Computed values

When In0.5Al0.5N (alloy, wurtzite, P63mc) is measured, the optical gap is 2.56 eV (film, sputtered on sapphire, degenerate n-type 10^20-10^21 cm-3, Burstein-Moss shifted). ordered In$_{0.5}$Al$_{0.5}$N (R-3m) (biaxially strained by -0.8% in the (11-20) plane) was studied in HSE06, where its calculated band gap equals 3.19 eV.
Within PET-OMat-S+D3(BJ) (machine-learned potential), Al2IBr (C2/m) (on the lattice of Ga2IBr) (remark: without LO-TO splitting) is found to have a highest zone-center phonon frequency of 513 cm-1.
Mo$_3$Rh$_2$Co (P-6m2) (4 GPa) was studied in GGA-PBEsol, where its lowest optical phonon at the zone centre (negative if imaginary) equals 76.05 cm⁻¹.
L11 PtCu was studied in r²SCAN (remark: without LO-TO splitting), where its highest zone-center phonon frequency equals 238 cm-1.
ScZnNiIn (F-43m) was studied in GGA-PBEsol, where its formation energy equals -0.39 eV/atom.
Within r²SCAN, InB$_3$N$_4$ (P-43m) ((111) biaxial strain, ε$_∥$ = +2%, ε$_⊥$ = 0) is found to have an energy relative to the unstrained cell of 11.93 meV/atom and a mean in-plane stress, positive in tension of 11.85 GPa.
Co$_2$Al$_2$Ge (C2/m) was studied in PET-OMat-S (machine-learned potential), where its volume equals 13.6 Å³/atom.
Hf$_3$MoRu$_2$ (P4/mmm) was studied in rMS-RPBEl, where its formation energy equals -0.55 eV/atom.
Sc$_3$PdC (I4/mcm) was studied in MACE-MPA-0 (machine-learned potential), where its lowest optical phonon at the zone centre (negative if imaginary) equals -61.00 cm⁻¹.
Sc$_2$S (P-3m1) (+3.6% [1-100] uniaxial strain, lateral dimensions fixed) was studied in GGA-PBEsol (remark: without LO-TO splitting), where its highest zone-center phonon frequency equals 341 cm-1.
TiV3C2 (P3m1) was studied in SevenNet-0 (machine-learned potential), where its elastic constant C44 equals 50.70 GPa, its Poisson's ratio (Hill average) equals 0.328, its longitudinal speed of sound in a polycrystal equals 6.814 km/s, its transverse speed of sound in a polycrystal equals 3.451 km/s and its elastic Debye temperature equals 508.0 K.
IrRuSi$_2$ (Pmn2$_1$) was studied in HSE06 (remark: doubtful: it includes the strain energy of another functional's geometry), where its formation energy equals -0.85 eV/atom.
SbTe$_5$ (P2/m) was studied in optB86b-vdW, where its density of states within about 0.2 eV of the Fermi level equals 0.477 states/eV per atom.
indium(I) tetrafluoroborate (I-42m) was studied in HSE06, where its calculated smallest direct gap equals 5.639 eV.
TiCr2CN2 (P3m1) was studied in HSE06, where its calculated band gap equals 0.00 eV.
Experiment gives NbC (Fm-3m) a volume of 11.16 Å³/atom (diffraction). Within HSE06, B1 niobium(IV) carbide is found to have a volume of 11.0 Å³/atom.
Within mBEEF, PdPtSn$_4$ (P4/mmm) is found to have a density of states within about 0.2 eV of the Fermi level of 0.326 states/eV per atom.
Within N12, SnCdS$_2$ (R-3m) (fixed SnHgS$_2$ cell) is found to have a density of states within about 0.2 eV of the Fermi level of 0.225 states/eV per atom and a mean Fermi velocity of 4.430 10⁵ m/s.
Within MN12-L, RuNi2Cu (P-6m2) (+1% biaxial strain in the (11-20) plane, other dimensions held) is found to have a density of states within about 0.2 eV of the Fermi level of 0.906 states/eV per atom and a mean Fermi velocity of 3.771 10⁵ m/s.
cubic niobium stannide was studied in r²SCAN, where its density of states within about 0.2 eV of the Fermi level equals 1.382 states/eV per atom.
Within r²SCAN, ordered In$_{0.5}$Ga$_{0.5}$ (P4/mmm) (fixed InSn cell) is found to have a density of states within about 0.2 eV of the Fermi level of 0.456 states/eV per atom.
TaIrCuAl (F-43m) was studied in B3PW91, where its volume equals 14.6 Å³/atom.
KInH$_2$F$_4$ (I422) was studied in HSE06, where its calculated band gap equals 4.58 eV.
Within BEEF-vdW, KRhTe2 (R-3m) (remark: without LO-TO splitting) is found to have a highest zone-center phonon frequency of 183 cm-1.